tetragonal SbOF₃ (P4₂/mnm) by r2SCAN+D4 → calculated band gap 3.0 eV
MgIn2Te3 (Immm) by PBEsol with the coupling to phonons → Sommerfeld coefficient γ 6.26 mJ/(mol K²)
rhombohedral MgAuScS₃ (R3m), temperature: 300 by Boltzmann equation in PET-MAD (on a structure that the potential relaxed and DFT didn't) → free path beyond which half of the heat is carried at 300 K by the Boltzmann equation in a learned potential 15.3 nm
silver orthoborate-II by r2SCAN → net magnetic moment 0.0 μB per atom
Ag2GeS3 (Cmc21) by r2SCAN → volume 22 Å³ per atom [experiment: volume = 22.06 Å³/atom (diffraction)]
beta-copper gallium oxide by r2SCAN → density-of-states mass of the electrons 0.88 mₑ, electron mass in the lightest direction 0.44 mₑ, electron mass in the heaviest direction 1.21 mₑ, electrons' distance to the next band at their edge 3.55 eV, density-of-states mass of the holes 19.74 mₑ, hole mass in the lightest direction 11.83 mₑ
cubic Nb₃Os (Fm3̄m) by r2SCAN → volume 17 Å³ per atom [experiment: Nb3Os (Pm-3n): volume = 16.93 Å³/atom (diffraction)]
monoclinic CsVTeO₆ (C2) by r2SCAN, of the electrons alone, at long wavelengths → refractive index 2.166, birefringence 0.129
LiPtH2 (P4/mmm) by r2SCAN, harmonic → lowest optical phonon at Γ (negative if imaginary) by r2SCAN 230 cm⁻¹, highest phonon at Γ without the LO shift by r2SCAN 1573 cm⁻¹, lowest phonon among the waves that double the cell (negative if imaginary) by r2SCAN 62 cm⁻¹, most imaginary phonon (negative, or 0 if there is none) by r2SCAN 0 cm⁻¹, top of the phonon spectrum by r2SCAN 1828 cm⁻¹, mean phonon frequency by r2SCAN 560 cm⁻¹
orthorhombic germanium diarsenide (Pmc2₁) by r2SCAN → calculated Kane energy of the transition across the least direct gap 0.44 eV, calculated height of the onset of absorption above the band gap 0.24 eV
α-sodium hydroxide (Cmcm) by PBE0 → calculated band gap 5.4 eV
Li14P2O3N6 (P-3) by the Bethe-Salpeter equation (on r2SCAN's bands, from G0W0's gap) → calculated photon energy of the first bright exciton (counted from G0W0's gap) 5.66 eV
monoclinic AcTaO₄ (P2₁/c) by r2SCAN → volume 14 Å³ per atom
tetragonal ordered KIn₀.₅Ga₀.₅Te₂ (I4̄2m) by r2SCAN+rVV10 → volume 33 Å³ per atom
AcCu2Al2 (I4/mmm) by r2SCAN → net magnetic moment 0.0 μB per atom
monoclinic Li₄Sr₃Ge₂N₆ (C2/m) by r2SCAN → density 4.46 g/cm³, energy above competing phases -14 meV/atom, cohesive energy 3.94 eV/atom